First-principles data

| compound | space group | method | remark | ω_max(Γ) [cm^-1] | experiment |
|---|---|---|---|---|---|
| Zn₂BaO₃ | #36 | r2SCAN meta-GGA | without LO-TO splitting | 580 | - |
| Lu₂C₃N₆ | #167 | r2SCAN meta-GGA | without LO-TO splitting | 2273 | highest zone-centre phonon = 2080 cm⁻¹ (infrared) |